DFT results

| Compound | Space group | System | Method | Result | observed |
|---|---|---|---|---|---|
| defect chalcopyrite cadmium aluminum selenide | - | - | DFT (r2SCAN) | computed Eg^dir 2.669 eV | band gap = 3.08 eV (13 K, optical energy gap) |
| HfBi2CaO6 | R3 | -3.6% biaxial strain in the (0001) plane | SCAN | computed Eg^dir 3.545 eV | - |
| Sn2CdI6 | C2/m | +1% uniaxial strain along [100] | rVV10 | computed Eg^dir 1.844 eV | - |
| AlInZn3S6 | R3m | - | HSE06+D3(BJ) | computed Eg^dir 0.857 eV | - |
| KAlS3 | Cmc21 | - | hybrid DFT (HSE06) | computed Eg^dir 1.130 eV | - |
| ordered LiCl0.5Br0.5 | P-4m2 | at 0.5 GPa | DFT (r2SCAN) | computed Eg^dir 5.920 eV | - |
| Bi2O2S | Pnnm | +1% uniaxial strain along [001] | DFT (r2SCAN) | computed Eg^dir 1.558 eV | - |
| CuAuRb2Se2 | C2/m | -1% uniaxial strain along [100] | MGGAC | computed Eg^dir 1.982 eV | - |
| ordered Ge0.2Si0.8 | C2/m | - | hybrid DFT (HSE06) | computed Eg^dir 1.471 eV | - |
| bct Si | I4/mmm | - | MS1 | computed Eg^dir 0.983 eV | Si (Fd-3m): smallest direct gap = 3.4 eV (300 K) |
| Cu2BaO2 | I41/amd | +1.5% shear strain between [100] and [001] | HLE17 | computed Eg^dir 2.455 eV | - |
| AlGa2N3 | I-4m2 | -1.6% uniaxial strain along [110] | DFT (LDA) | computed Eg^dir 2.541 eV | AlGa2N3 (alloy, P63mc): band gap = 4.09 eV (film, photoluminescence peak) |
| AlGa3P4 | P3m1 | - | DFT (r2SCAN) | computed Eg^dir 1.891 eV | - |
| ordered Sc0.75In0.25N | Pm-3m | -1% uniaxial strain along [111] | hybrid DFT (HSE06) | computed Eg^dir 1.722 eV | - |
| HgZn2STe2 | Imm2 | on the lattice of Cd2HgSTe2 | hybrid DFT (HSE06) | computed Eg^dir 0.718 eV | - |
| β-gallium sesquioxide | C2/m | - | DD-RSH-CAM | computed Eg^dir 5.960 eV | smallest direct gap = 4.9 eV (β, ARPES) |
| AlZnAsSe | R3m | -0.5% biaxial strain in the (0001) plane | hybrid DFT (HSE06) | computed Eg^dir 2.458 eV | - |
| 4H-germanium carbide | - | - | GFN1-xTB (tight binding) | computed Eg^dir 3.014 eV | - |
| zinc metasilicate ilmenite | - | at 10 GPa | DFT (LDA) | computed Eg^dir 4.561 eV | - |
| Cd4SSeTe2 | Cm | - | HSEsol | computed Eg^dir 0.899 eV; reciprocal of the direction-averaged inverse hole effective mass 0.234 m₀; Hill-averaged shear modulus GH 16.36 GPa; isotropic Young's modulus in the Voigt–Reuss–Hill (VRH) scheme 44.28 GPa; Poisson's ratio (Voigt–Reuss–Hill average) 0.353; longitudinal sound velocity vl (polycrystalline) 3.569 km s⁻¹ | - |
| alpha-stannous sulfide | Pnma | - | hybrid DFT (HSE06) | computed Eg^dir 1.696 eV | smallest direct gap = 1.28 eV (orthorhombic puckered-layer (Pmcn), 300 K, polarized reflection/transmission) |
| CdSiPBi | I212121 | -1.2% uniaxial strain along [010] | hybrid DFT (HSE06) | computed Eg^dir 0.406 eV; strain energy per atom 0.655 meV/atom; uniaxial normal stress (compression negative) -0.657 GPa | - |
| Ca2RuH6 | Fm-3m | on the lattice of Sr2RuH6 | DFT (PBEsol) | computed Eg^dir 2.202 eV | - |
| CsNaS | P4/nmm | - | GW (G0W0@PBEsol) | computed Eg^dir 4.253 eV | - |